Task: estimate the DFT (PBEsol) result for GeO$_4$Zr in No. 141.
Answer: mean electronic relative permittivity 4.519, long-wavelength refractive index (mean over directions) 2.126 and birefringence (extraordinary less ordinary index) 0.108

Task: estimate the DFT (PBEsol) result for AsMgP in No. 24 (superlattice with 1/1 periodicity) (remark: doubtful).
Answer: mean electronic relative permittivity 10.42 and long-wavelength refractive index (mean over directions) 3.228

Q: What does DFT (PBEsol) give for ordered HfAuIn$_{0.5}$Ga$_{0.5}$ in No. 160 (superlattice with 1/1 periodicity) (remark: doubtful)?
A: The mean electronic relative permittivity is 21.22 and the long-wavelength refractive index (mean over directions) is 4.607.

Task: estimate the DFT (PBEsol) result for As$_2$CCs$_2$ in No. 12.
Answer: mean electronic relative permittivity 4.311 and long-wavelength refractive index (mean over directions) 2.076

Q: What does DFT (PBEsol) give for ordered KZr$_{0.5}$Ti$_{0.5}$O$_3$ in No. 8 (superlattice with 1/1 periodicity)?
A: The mean electronic relative permittivity is 4.468 and the long-wavelength refractive index (mean over directions) is 2.114.

Q: What does DFT (PBEsol) give for AgBr$_2$K in No. 123 (superlattice with 1/1 periodicity)?
A: The mean electronic relative permittivity is 4.398 and the long-wavelength refractive index (mean over directions) is 2.097.

Task: estimate the AK13 result for ordered MgSn$_{0.5}$Si$_{0.5}$N$_2$ in No. 8 (superlattice with 1/1 periodicity).
Answer: mean electronic relative permittivity 4.583 and long-wavelength refractive index (mean over directions) 2.141

Q: What does DFT (PBEsol) give for ordered Al$_{0.5}$Ga$_{0.5}$N in No. 115 (superlattice with 2/2 periodicity)?
A: The mean electronic relative permittivity is 5.190, the long-wavelength refractive index (mean over directions) is 2.278 and the birefringence (extraordinary less ordinary index) is -0.004.
Measurements on Al0.5Ga0.5N (alloy, P63mc) find an electronic permittivity of 4.4 (film, in the basal plane, infrared ellipsometry).

Q: What does DFT (PBEsol) give for MgZnC in P4/mmm (2 + 2 superlattice) (remark: doubtful)?
A: The mean electronic relative permittivity is 11.82 and the long-wavelength refractive index (mean over directions) is 3.437.

Q: What does DFT (PBEsol) give for KO$_3$Ti in No. 12?
A: The mean electronic relative permittivity is 5.201 and the long-wavelength refractive index (mean over directions) is 2.281.

Task: estimate the DFT (PBEsol) result for Ba$_2$BrClH$_2$O$_2$ in No. 156 (superlattice with 1/1 periodicity).
Answer: mean electronic relative permittivity 3.007, long-wavelength refractive index (mean over directions) 1.734 and birefringence (extraordinary less ordinary index) -0.012

Task: estimate the DFT (PBEsol) result for CoIrNb$_2$Si$_2$ in No. 115 (superlattice with 1/1 periodicity) (remark: doubtful).
Answer: mean electronic relative permittivity 22.39 and long-wavelength refractive index (mean over directions) 4.732

Q: What does DFT (PBEsol) give for CaCl$_2$ in No. 136?
A: The mean electronic relative permittivity is 2.850, the long-wavelength refractive index (mean over directions) is 1.688 and the birefringence (extraordinary less ordinary index) is 0.030.
Experiment gives CaCl2 (hydrophilite, Pnnm) a refractive index of 1.605 (at 589 nm).